| Crystal | Space group | Functional | Remark | Atomic volume [Å³ per atom] | experiment |
|---|---|---|---|---|---|
| GaSc<sub>3</sub>O<sub>6</sub> | No. 146 | MACE-MPA-0 (machine-learned potential) | - | 11.5 | - |
| ordered AlAs<sub>0.25</sub>P<sub>0.75</sub> | No. 215 | r²SCAN | - | 21.1 | - |
| ordered Zr<sub>2</sub>In<sub>0.5</sub>Ga<sub>0.5</sub> | No. 187 | GGA-PBE | - | 21.2 | - |
| FeNi | No. 187 | PET-OMat-S (machine-learned potential) | - | 11.2 | FeNi (P4/mmm): volume = 11.49 Å³/atom (diffraction) |
| zinc-blende InP | No. 216 | r²SCAN | - | 25.8 | volume = 25.41 Å³/atom (diffraction) |
| Fe<sub>2</sub>SeO<sub>6</sub> | No. 136 | GGA-PBEsol | not the ground state | 9.3 | - |
| HfW2CrN2 | P4mm | PET-OMat-S (machine-learned potential) | - | 12.0 | - |
| CoNi3Si8 | Pmmm | GFN1-xTB (tight binding) | - | 14.6 | - |
| zinc-blende AlAs | No. 216 | MACE-MPA-0 (machine-learned potential) | - | 23.4 | volume = 22.67 Å³/atom (diffraction) |
| alpha-cristobalite SiO2 | P41212 | rigid-ion Morse (force field) | - | 13.3 | volume = 14.27 Å³/atom (296 K, diffraction) |
| ordered Hf<sub>0.5</sub>Ti<sub>0.5</sub>O<sub>2</sub> | No. 119 | GGA-PBEsol | - | 12.7 | - |
| WCrO6 | P4/mmm | GGA-PBE | doubtful | 13.0 | - |